| crystal | space group | system | lab value | functional | remark | result |
|---|---|---|---|---|---|---|
| BaLaGa4 intermetallic | #191 | - | - | HSE06 | - | density of states within about 0.2 eV of the Fermi energy 0.282 states/eV per atom; Voigt–Reuss–Hill shear modulus 42.59 GPa; E_VRH 101.1 GPa; elastic stiffness coefficient c11 131.7 GPa; elastic stiffness coefficient c12 25.21 GPa; elastic stiffness coefficient c13 21.96 GPa |
| ScIr2Pb | Fm-3m | - | - | rMS-RPBEl | - | magnetic moment per atom 0.20 μ_B/atom |
| NbNi3 intermetallic | #194 | - | - | r²SCAN | - | room-temperature resistivity 27.7 μΩ·cm |
| Pb3SnC2Ge2 | #25 | +1.6% biaxial strain in (001), no Poisson relaxation | - | r²SCAN | without LO-TO splitting | highest optical phonon frequency at Γ 437 cm-1 |
| Zr3Ir2RhAl3 intermetallic | #189 | - | - | PBEsol | - | incompressibility 173 GPa |
| ordered ReS1.2Se0.8 | #8 | - | - | HSE06+D3(BJ) | - | density of states within about 0.4 eV of the Fermi energy 0.220 states/eV per atom |
| InB3N4 | P-43m | - | - | r²SCAN | - | me* 0.82 m₀ |
| Pd2Cu2InSn intermetallic | #107 | under biaxial strain of +1.6% in the (110) plane | - | PBEsol+SOC | - | density of states within about 0.2 eV of the Fermi energy 0.395 states/eV per atom |
| MnGa4 intermetallic | #229 | - | band gap 0 eV (a metal, no gap) | OFR2 | - | theoretical band gap Eg 0.00 eV |
| tungsten aluminum oxide (WAlO4) | #65 | under biaxial strain of -2% in the (001) plane | unstrained WAlO4 (C2/m): density 7.69 g/cm³ (single crystal) | r²SCAN | - | unit-cell parameter a 6.206 angstrom; b 6.503 angstrom; lattice parameter c 2.869 angstrom; D_calc 7.882 g/cm^3; average nearest-neighbor distance ⟨dNN⟩ 1.867 angstrom; d_min(Al–first shell) 1.855 angstrom |
| magnesium lithium tin telluride (MgLi2SnTe4) | #82 | pressure: 1 GPa | - | HSE06 | - | theoretical band gap Eg 1.99 eV |
| Y2Rh intermetallic | #166 | same cell size and shape as La2Rh | - | r²SCAN | doubtful: it relaxed to a cell whose proportions differ from the given one's by over 8% | density of states within about 0.2 eV of the Fermi energy 0.863 states/eV per atom; Fermi velocity averaged over the Fermi surface 3.603 10⁵ m/s |
| Ge2BiNbO6 | #146 | - | - | r2SCAN+rVV10 | without LO-TO splitting | highest optical phonon frequency at Γ 707 cm-1 |
| lutetium niobium oxide (LuNbO4) | #141 | pressure: 6 GPa | - | PET-OMAD-S (machine-learned potential) | - | volume per atom 13.5 Å^3/atom |
| KICl | #1 | - | - | PBEsol+D3(BJ) | doubtful: it includes the strain energy of another functional's geometry | formation energy referenced to the C2/m phases of KCl2 and KI2 -15.18 meV/atom |
| Al2GaP2Sb | #44 | same cell size and shape as GaAl2P2As | - | r²SCAN | - | average nearest-neighbor distance ⟨dNN⟩ 2.367 angstrom; mean distance between the antimony site and the 4 closest atoms 2.530 angstrom |
| mercury tin sulfide (HgSn4S5) | #166 | same cell size and shape as PbSn4S5 | - | r²SCAN | - | density of states within about 0.2 eV of the Fermi energy 0.061 states/eV per atom |
| MnPt8 intermetallic | #139 | - | - | vdW-DF-cx | - | theoretical band gap Eg 0.00 eV |
| TiTaMo2 intermetallic | #47 | - | - | r²SCAN | - | E_f -0.06 eV per atom |
| BiSbIn2O6 | Pmn21 | - | - | MACE-MPA-0 (machine-learned potential) | - | incompressibility 117 GPa |
| CdCoNiPb intermetallic | #216 | - | - | LAK | - | theoretical band gap Eg 0.00 eV |
| Ba2SiF8 | #12 | - | - | PBEsol | doubtful | reciprocal of the direction-averaged inverse hole effective mass 2.604 m₀ |
| palmierite-type Nb2Ba3O8 | - | under biaxial strain of -1% in the (10-10) plane | - | r²SCAN | without LO-TO splitting | highest optical phonon frequency at Γ 864 cm-1 |
| Mn2FeNi | Pmm2 | at 2 GPa | - | PBEsol | - | volume per atom 10.1 Å^3/atom |
| LaCoAs | I41md | - | - | r²SCAN | - | volume per atom 21.2 Å^3/atom |
| HfIn2Zn intermetallic | #119 | - | - | PET-OMat-S (machine-learned potential) | - | lowest optical-branch frequency at the BZ center (negative for an imaginary mode) 47.71 cm-1 |
| CdZn2HgSSe3 | #8 | under biaxial strain of +1.5% in the (001) plane | - | r²SCAN | - | lowest optical-branch frequency at the BZ center (negative for an imaginary mode) 27.35 cm-1 |
| CoPt3 | R-3m | - | - | PET-OMat-S (machine-learned potential) | without LO-TO splitting | highest optical phonon frequency at Γ 251 cm-1 |
| Sc2AgLiSe3Te | #1 | - | - | PBEsol | - | volume per atom 27.5 Å^3/atom |
| palladium platinum boride (Pd7PtB4) | #8 | - | - | r²SCAN | - | D_calc 10.67 g/cm^3; average nearest-neighbor distance ⟨dNN⟩ 2.105 angstrom; unit-cell parameter a 9.340 angstrom; b 6.315 angstrom; lattice parameter c 6.949 angstrom; β angle of the conventional unit cell 131.7 deg |
| Na2LiSb | Fm-3m | - | - | HSE06 | doubtful: the cell and its end members may not have kept one structure | formation energy referenced to the Fm-3m phases of Li3Sb and Na3Sb 113.6 meV/atom |
| aluminum scandium indium nitride (AlScIn2N4) | #139 | pressure: 8 GPa | - | r²SCAN | without LO-TO splitting | highest optical phonon frequency at Γ 644 cm-1 |